Computed values

- SbN9 [R-3], at p = 2 GPa: HSE06+D3 volume per atom 13.5 A^3/atom
- spinel CuCr2Se4, -2.25% uniaxial strain parallel to [111]: LDA N(E) within ~0.4 eV of EF 0.349 states/eV per atom, DOS spin polarization near EF 68.08 %, maximum spin magnetic moment on a single atom 3.060 Bohr magnetons; vs expt.: unstrained CuCr2Se4 (Fd-3m): ordered moment 2.64 μB (single crystal, for Cr, polarized neutron diffraction)
- BaYLiS3 [P2_1/m]: MACE-MPA-0 (machine-learned potential) wavenumber of the lowest-lying optical phonon at the Brillouin zone centre (negative if imaginary) 51.99 1/cm
- Cd4ZnHgSe5Te [Cm], -1.5% uniaxial strain along [001]: PET-OMat-S (machine-learned potential) volume per atom 29.8 A^3/atom
- Fe3AlInSi3 [P-1]: HSE06 longest Fe–neighbour distance in the first coordination sphere 2.866 Å
- SrAuBi [P-6m2]: rSCAN N(E) within ~0.2 eV of EF 0.225 states/eV per atom, mean carrier speed at the Fermi energy 3.923 10⁵ m/s
- Ni2SiO4 [Fd-3m], biaxially strained by +3% in the (001) plane: DD-RSH-CAM maximum spin magnetic moment on a single atom 1.816 Bohr magnetons; vs expt.: unstrained Ni2SiO4 (Pnma): ordered moment 2.08 μB (for Ni, 2 K, neutron powder diffraction)
- MgLa2FeO6 [C2/m], at p = 4 GPa: r2SCAN (remark: doubtful: the cells may be in different spin or electronic states, so their differences needn't come from the stated change) maximum spin magnetic moment on a single atom 1.803 Bohr magnetons
- BaLuTe2H [P4/mmm], using the BaLuTe2F cell parameters: HSE06 (remark: doubtful: the differences between the cells may be largely numerical noise or rounding) elastic stiffness constant C11 96.53 GPa, elastic stiffness constant C12 21.75 GPa, elastic stiffness constant C13 7.78 GPa
- Ge3Sn8C [P3m1]: GFN1-xTB (tight binding) (remark: doubtful: it relaxed to a cell whose proportions differ from the given one's by over 8%) volume per atom 27.2 A^3/atom
- C4H6N2Se3 [P2_1/c]: r2SCAN+D4 me* 2.67 m₀
- CsRb2CdF5 [Immm], -0.75% biaxial strain in the (100) plane: GLLB-SC (remark: doubtful) mh* (harmonic average over directions) 2.162 m₀
- MgCu2SiSe4 [I-42m]: HSE06 volume per atom 22.2 A^3/atom; vs expt.: MgCu2SiSe4 (Pmn21): volume 21.98 Å³/atom (293 K, diffraction)
- Nb5As [Cmmm]: PET-OMat-S (machine-learned potential) E_f -0.17 eV per atom
- Li2Ni3As [R-3m]: AM05 N(E) within ~0.2 eV of EF 0.530 states/eV per atom
- TiPt2S2Se4 [Cm]: HSE06+D3 volume per atom 20.8 A^3/atom
- SiNH6F [R3m]: B3PW91 computed minimum direct band gap 7.092 eV, median of the energy distribution of optical transitions 12.57 eV
- CaIn2Te4 [I422]: HSEsol computed minimum direct band gap 1.611 eV
- Cs3PSeS2 [Cc]: r2SCAN ρ 3.793 g/cm³, average nearest-neighbor distance ⟨dNN⟩ 2.734 Å, lattice parameter a 11.32 Å, b 11.08 Å, lattice constant c 8.003 Å, conventional unit cell angle β 92.85 °
- PtAu [R-3m]: PBEsol lattice parameter a 2.808 Å, lattice constant c 13.99 Å, ρ 20.45 g/cm³, average nearest-neighbor distance ⟨dNN⟩ 2.808 Å
- Au3Ag2Zn [Cmmm]: PBEsol volume per atom 16.3 A^3/atom
- Ni3ZnAl2 [P4/mmm]: PBEsol N(E) within ~0.2 eV of EF 0.462 states/eV per atom
- Ca3Fe2O4Cl2 [I4/mmm]: PBEsol+DMFT computed band-gap energy 1.43 eV
- Ga5AlP2As4 [Pmm2], shear strain of +3.6% between the [010] and [001] directions: optB88-vdW computed band-gap energy 0.82 eV